Computed values

LiPt7 (Fm-3m) by r2SCAN => D(E) averaged from about 0.2 eV below to about 0.2 eV above EF 1.059 states/eV per atom
NbSiAs (P4/nmm, no. 129), (001) biaxial strain, ε = -2.4% by PBE => D(E) averaged from about 0.2 eV below to about 0.2 eV above EF 0.199 states/eV per atom, ΔE vs. the undeformed cell 21.31 meV atom⁻¹, mean biaxial stress (tension positive) -8.907 GPa
InBAs2 (P-4m2, no. 115) by PBEsol (remark: doubtful) => D(E) averaged from about 0.2 eV below to about 0.2 eV above EF 0.047 states/eV per atom
Ta2WCN2 (P-6m2) by PBEsol => D(E) averaged from about 0.2 eV below to about 0.2 eV above EF 0.271 states/eV per atom, G_Hill 216.8 GPa, Hill-averaged Young's modulus 540.3 GPa, elastic stiffness c11 614.3 GPa, elastic stiffness c12 262.5 GPa, elastic stiffness c13 168.4 GPa
rutile-type IrO2 by PBEsol => D(E) averaged from about 0.2 eV below to about 0.2 eV above EF 0.468 states/eV per atom, direction-averaged Drude plasma frequency 3.954 eV, Drude plasma frequency for light polarized in the basal plane 4.265 eV, intraband plasma energy for polarisation parallel to the c axis 3.242 eV, directionally averaged resistivity–mean free path product 11.82 10⁻¹⁶ Ω m², basal-plane resistivity scaling figure of merit (ρ0λ) 10.58 10⁻¹⁶ Ω m²
YSe (Fm-3m), on the lattice of YS by r2SCAN => D(E) averaged from about 0.2 eV below to about 0.2 eV above EF 0.417 states/eV per atom, ⟨vF⟩ 9.811 10⁵ m/s
cubic NbC, (111) biaxial strain, ε = -0.8% by r2SCAN => D(E) averaged from about 0.2 eV below to about 0.2 eV above EF 0.349 states/eV per atom, ⟨vF⟩ 8.526 10⁵ m/s, direction-averaged Drude plasma frequency 7.730 eV, Drude plasma frequency for light polarized in the basal plane 7.775 eV, intraband plasma energy for polarisation parallel to the c axis 7.638 eV, directionally averaged resistivity–mean free path product 7.105 10⁻¹⁶ Ω m²
AgAl4 (I4/mmm, no. 139) by PBE+rVV10L => D(E) averaged from about 0.2 eV below to about 0.2 eV above EF 0.339 states/eV per atom
AlB2-type TaB2 (P6/mmm) by PBE => D(E) averaged from about 0.2 eV below to about 0.2 eV above EF 0.344 states/eV per atom, ⟨vF⟩ 8.585 10⁵ m/s, G_Hill 203.9 GPa, Hill-averaged Young's modulus 500.0 GPa, elastic stiffness c11 600.3 GPa, elastic stiffness c12 144.8 GPa [measured: shear modulus 228 GPa (powder), Young's modulus 478 GPa (ceramic, 298 K, extrapolated to zero porosity)]
PtBi (P63/mmc), on the lattice of PtSn by PBE => D(E) averaged from about 0.2 eV below to about 0.2 eV above EF 0.438 states/eV per atom
epsilon-TiH2, sheared by +3.38% between the [001] and [110] axes by PBE => D(E) averaged from about 0.2 eV below to about 0.2 eV above EF 0.357 states/eV per atom, ⟨vF⟩ 2.534 10⁵ m/s
TiNbB (P3m1, no. 156), same cell size and shape as TiNbC by r2SCAN => D(E) averaged from about 0.2 eV below to about 0.2 eV above EF 0.637 states/eV per atom, ⟨vF⟩ 2.894 10⁵ m/s, direction-averaged Drude plasma frequency 3.509 eV, Drude plasma frequency for light polarized in the basal plane 4.028 eV, directionally averaged resistivity–mean free path product 13.43 10⁻¹⁶ Ω m², basal-plane resistivity scaling figure of merit (ρ0λ) 10.39 10⁻¹⁶ Ω m²
L12 NbIr3 by PBEsol => D(E) averaged from about 0.2 eV below to about 0.2 eV above EF 0.391 states/eV per atom, ⟨vF⟩ 6.075 10⁵ m/s, G_Hill 223.8 GPa, Hill-averaged Young's modulus 553.2 GPa, elastic stiffness c11 574.1 GPa, elastic stiffness c12 236.5 GPa
RuCuAl (I4mm) by PBEsol => D(E) averaged from about 0.2 eV below to about 0.2 eV above EF 0.980 states/eV per atom, ⟨vF⟩ 2.940 10⁵ m/s, G_Hill 67.22 GPa, Hill-averaged Young's modulus 180.3 GPa, elastic stiffness c11 224.4 GPa, elastic stiffness c12 169.5 GPa
RuRhAl2 (P4/mmm) by revPBE => D(E) averaged from about 0.2 eV below to about 0.2 eV above EF 0.387 states/eV per atom, ⟨vF⟩ 5.836 10⁵ m/s
NiCu (P4/mmm, no. 123), same cell size and shape as AuCu by PBE => D(E) averaged from about 0.2 eV below to about 0.2 eV above EF 1.545 states/eV per atom, ⟨vF⟩ 2.152 10⁵ m/s, spin polarisation near the Fermi level -71.71 %, maximum spin magnetic moment on a single atom 0.407 μB